Formula	Symmetry	System	Method	Remark	Result	experiment
NbO$_2$	I4$_1$/a	-	PBEsol	-	lattice constant a 9.611 Å; c-axis length 5.989 Å; D$_{calc}$ 5.998 g/cm^3; mean nearest-neighbor separation 1.951 Å	NbO2 (tetragonal, I41/a): density 5.9 g/cm³ (theoretical density)
WMoO$_6$	Amm2	at 6 GPa	GLLB-SC	doubtful	effective mass of electrons 0.54 m_e	-
LaLuAl2O6	I-42m	+1% biaxial strain in the (001) plane	PBEsol	-	orientationally averaged effective hole mass (harmonic average) 1.062 m_e; E(ε) − E(0) 1.947 meV/atom; mean in-plane normal stress in the tension-positive convention 3.261 GPa	-
NbTe$_2$	-	free-standing 2D crystal	r²SCAN	-	E$_{vac}$ − E$_F$ 5.13 eV	-
Ga$_2$NSb	P$\bar{4}$m2	-	optB88-vdW	without LO-TO splitting	maximum zone-center phonon frequency (no LO-TO splitting) 398 cm⁻¹	-
CsTiCl3	P63/mmc	-1% biaxial strain in the (0001) plane	vdW-DF-cx	doubtful: the k-mesh, or the interpolation on it, may be too coarse	maximum site-projected spin moment 0.981 μB	-
B1 SiC	-	-	GFN1-xTB (tight binding)	-	modulus of rigidity (Hill average) 203.2 GPa; Hill Young's modulus E$_H$ 475.1 GPa; relative total energy (P63mc phase taken as zero) 821.0 meV/atom	SiC (6-layer polytype, P63mc): Young's modulus 421 GPa (ceramic, 298 K, densified with 0.5 wt% B4C and 2 wt% C, mostly 6H with some 15R); SiC (phase not stated): shear modulus 168 GPa (298 K)
rhombohedral LaAlO3	R-3c	-	MACE-MPA-0+D3(BJ) (machine-learned potential)	-	E$_{form}$ -3.58 eV per atom	formation enthalpy -3.7345 eV/atom (perovskite, 298 K)
Fe2IrPd3Ni2	Pmmm	-	MACE-MPA-0 (machine-learned potential)	-	modulus of rigidity (Hill average) 86.71 GPa; Hill Young's modulus E$_H$ 225.3 GPa	-
BaLaAu10	Pmmm	-	r²SCAN	-	DOS near E$_F$ (about ±0.4 eV) 0.388 states/eV per atom	-
LaLuO3	P3m1	+2.25% shear strain between [0001] and [1-100]	CHGNet 0.3.0 (machine-learned potential)	-	E(ε) − E(0) 1.267 meV/atom; shear stress component 1.212 GPa	-
CsCl-type CsAu	-	uniaxial strain ∥ [001]: +1.2%	r2SCAN+D3(BJ)	-	cell volume per atom 37.7 A^3/atom	unstrained CsAu (Pm-3m): volume 38.71 Å³/atom (diffraction)
PdB3P3	Amm2	-	GFN1-xTB (tight binding)	-	DOS near E$_F$ (about ±0.2 eV) 0.103 states/eV per atom	-
cubic double perovskite Sr$_2$CrReO$_6$	-	(001) in-plane biaxial strain of +1%	MACE-MPA-0 (machine-learned potential)	-	E(ε) − E(0) 1.937 meV/atom; mean in-plane normal stress in the tension-positive convention 2.426 GPa	-
ZrSi$_3$O$_8$	Fmm2	-	PBE	doubtful	orientationally averaged effective hole mass (harmonic average) 1.996 m_e	-
ScIn$_4$GaN$_6$	P3m1	(0001) in-plane biaxial strain of +1.5%	SCAN	-	theoretical smallest direct gap 0.686 eV	-